## IrSF (P3m1, trigonal)
SevenNet-l3i5+D3(BJ) (machine-learned potential) results
compression modulus: 53 GPa

## Ni3Sr2, (100) surface slab, about 8 Å thick, with Ca for the outermost Sr
r²SCAN results
remark: doubtful: the cells may be in different spin or electronic states, so their differences needn't come from the stated change
work function: 2.97 eV

## AlSCl (P2_1/m, monoclinic), neutral S_Cl center, 48-atom cell, from the pure elements
HSE06+D3(BJ) results
remark: doubtful: it includes the strain energy of another functional's geometry
energy of formation: 2.72 eV

## Zr6N2O (Pnnm)
HSE06 results
density of states within about 0.4 eV of the Fermi energy: 0.505 states/eV per atom

## Sn5Pd (Fmmm, orthorhombic), Ga_Sn center (site 1 of 3), 1 in 20
LDA results
energy of substitution: 0.06 eV

## AlCuPd2 (I4/mmm, tetragonal)
PET-MAD-S 1.6 (machine-learned potential) results
compression modulus: 146 GPa

## HfTa2Pt2S10 (P-1), Cl substituting for S (next to 1 Hf and 2 Ta), 1 in 20
HISS+SOC results
density of states within about 0.4 eV of the Fermi energy: 0.205 states/eV per atom

## W6ZrB7 (P-1, triclinic), close pair
PBEsol results
density of states within about 0.4 eV of the Fermi energy: 0.360 states/eV per atom

## Pb6SnS7 (R-3)
PBEsol results
modulus of rigidity (Hill average): 32.76 GPa
VRH-averaged elastic modulus E: 83.16 GPa
C11: 101.8 GPa
C12: 31.45 GPa
C13: 46.96 GPa

## Bi2BaO6(0 1 0) (Fddd, orthorhombic), 4.0 Å film
r2SCAN+rVV10 results
valence band maximum below the vacuum level: 6.96 eV

## In5AgAu3 (I-4m2, tetragonal)
r²SCAN results
volume: 23.1 Å^3/atom

## InLi2RbCl6 (R-3, rhombohedral)
PBEsol results
volume: 27.3 Å^3/atom

## wolframite-type scandium orthotantalate
DD-r2SCANH results
calculated maximum gap around the Fermi energy: 6.628 eV
calculated energy separation between the highest filled and lowest empty states: 6.628 eV

## AlCrF6 (R-3, rhombohedral), Pb_Al center, 1 in 4
r2SCAN+rVV10 results
net spin magnetic moment per cell: 11 μ_B
largest local magnetic moment (spin contribution): 2.546 μ_B

## Sb3AsSe6 (P21/m), sheet, 2 layers
HISS results
conduction band minimum below the vacuum level: 4.34 eV

## fluorite calcium difluoride, Ti_Ca center, 1 in 16
PET-OMat-S+D3(BJ) (machine-learned potential) results
energy of substitution: 4.20 eV

## Ta3Ti3Si4 (C2, monoclinic), neutral Ti_Ta center (6-fold site), 30-atom cell
HSE06 results
density of states within about 0.4 eV of the Fermi energy: 0.289 states/eV per atom

## Al2Hf3(1 0 0) (P4_2/mnm, tetragonal), 11.2 Å film
r2SCAN+SOC results
work function: 3.83 eV

## Cu9Ag2AlNi3 (Cm, monoclinic)
PET-OMat-S (machine-learned potential) results
volume: 12.6 Å^3/atom

## NiCoMo2Si2(11-20) (R3m, rhombohedral), 3.9 Å film
HSE12s results
calculated E_g: 0.00 eV

## SrAuCuSi2 (I-4m2), (100) surface, 8.5 Å film
r²SCAN results
surface energy γ: 1.04 J m-2

## La2ZnPtO6 (C2/m)
WC results
calculated maximum gap around the Fermi energy: 1.652 eV
calculated energy separation between the highest filled and lowest empty states: 1.652 eV

## HgGeS (Pmn21)
PBEsol results
volume: 22.8 Å^3/atom

## SnCoCuS4 (Imma, orthorhombic), Fe_Co center, 1 in 4
r²SCAN results
calculated maximum gap around the Fermi energy: 0.477 eV
calculated energy separation between the highest filled and lowest empty states: 0.477 eV

## Eu2PBr(10-10) (R-3m, rhombohedral), 3.6 Å film
PBEsol results
work function: 3.46 eV

## CoHfSr2O6 (I4/mmm, tetragonal), N_O center, 1 in 18
PBEsol results
density of states within about 0.4 eV of the Fermi energy: 0.316 states/eV per atom
spin polarization around the Fermi energy: -62.90 %
net spin magnetic moment per cell: 4 μ_B
largest local magnetic moment (spin contribution): 0.861 μ_B

## molybdenum(IV) telluride (P-6m2, hexagonal)
r2SCAN+rVV10 results
length of lattice vector a: 3.547 angstrom
c-axis lattice parameter: 28.72 angstrom
ρ: 7.455 g cm⁻³
average nearest-neighbour interatomic distance: 2.721 angstrom
average interlayer distance d: 7.180 angstrom
expt.: MoTe2 (hexagonal, P63/mmc): density 7.7 g/cm³ (298 K)

## AlNi4(0 0 1) (I4/m, tetragonal), 3.5 Å film
PBEsol results
surface energy γ: 2.50 J m-2

## La2Sb (P4/nmm, tetragonal)
mBEEF results
remark: doubtful: it includes the strain energy of another functional's geometry
formation enthalpy: -0.95 eV/atom
expt.: La2Sb (I4/mmm): formation enthalpy -293.8 kJ/mol (300 K, direct-reaction isoperibol calorimetry)

## V10Si6C (P-31m, trigonal)
r²SCAN results
length of lattice vector a: 7.099 angstrom
c-axis lattice parameter: 4.793 angstrom

## Z phase (CrTaN), (1 0 0) surface, 12.0 Å film
MACE-MPA-0 (machine-learned potential) results
surface energy γ: 2.54 J m-2

## FeCo3Pd3 (Imm2), (100) surface, 4.0 Å film
HSE06 results
work function: 4.26 eV